First-principles data

With PBE, we obtain for WP2 in I4/mmm (remark: doubtful: it includes the strain energy of another functional's geometry) a formation enthalpy of 0.01 eV/atom.
Calculations on GeBi2Se2Te2 in Imm2 with PET-MAD-S 1.6 (machine-learned potential) yield a formation enthalpy of -0.17 eV/atom.
Calculations on rhombohedral FeCl2 in R-3m (+1.5% (0001) biaxial strain, out-of-plane dimension fixed) with PBEsol yield a magnetic moment per atom of 1.33 Bohr magnetons per atom. Measurements on unstrained FeCl2 (R-3m) find a saturation moment per atom of 1.467 μB (single crystal, in a saturating field, 4.2 K, saturation magnetisation above the metamagnetic transition).
Calculations on orthorhombic ordered Hf0.25Zr0.5Ti0.25O2 in Amm2 with CHGNet 0.3.0 (machine-learned potential) yield an atomic volume of 11.3 Å³ per atom.
Calculations on a sheet of Zr2Se3S with MS2 yield a conduction band minimum below the vacuum level of 5.22 eV.
Calculations on rhombohedral NaPSeTe in R3m with PBEsol yield a mass density of 4.571 g/cm³, a ⟨d_NN⟩ of 2.740 Å, a cell parameter a of 3.897 Å, a lattice parameter c of 21.59 Å and a mean distance d_avg of the 6 nearest atoms from the P site of 2.689 Å.
With rigid-ion Morse (force field), we obtain for trigonal Sr2CaO3 in P-3m1 (under biaxial strain of +2.4% in the (0001) plane) a lowest zone-centre optic mode frequency (negative when imaginary) of 107.9 cm^-1.
Calculations on Hf4CP4 in I4/mmm (-3.6% biaxial strain in the (001) plane) with PBE yield an atomic volume of 23.0 Å³ per atom.
Calculations on orthorhombic ZrTiPdSi3 in Amm2 with PBE (remark: doubtful: it includes the strain energy of another functional's geometry) yield a formation enthalpy of -0.52 eV/atom.
Calculations on monoclinic LiYO2 in P21/c (+2.4% biaxial strain in the (001) plane) with vdW-DF-cx yield a calculated minimum vertical band gap of 4.046 eV.
Calculations on BaCo2Ge2O7 in Cmcm with PBE+U yield a max. atomic spin moment m_s of 2.700 μB.
With CHGNet 0.3.0 (machine-learned potential), we obtain for MgZnO2 in R-3m (-3% uniaxial strain along [0001]) an atomic volume of 9.8 Å³ per atom.
With PBEsol, we obtain for monoclinic AuBiSe4 in P2/m a mean density of states in a window of roughly ±0.2 eV centred on E_F of 0.186 states/eV per atom.
With r2SCAN, we obtain for monoclinic ordered Zr0.25Ti0.75Si0.5Ge0.5 in Pm (-1.5% (001) biaxial strain, out-of-plane dimension fixed) a calculated energy band gap of 0.00 eV.
Calculations on trigonal ordered In0.25Ga0.75Se in P3m1 with PBE+rVV10L yield a direction-averaged hole mass m_h (harmonic mean) of 0.199 mₑ.
With r2SCAN+rVV10, we obtain for trigonal TiMo2NbS8 in P3m1 ([1-100] axis strained uniaxially by -3%) a mean density of states in a window of roughly ±0.4 eV centred on E_F of 0.262 states/eV per atom.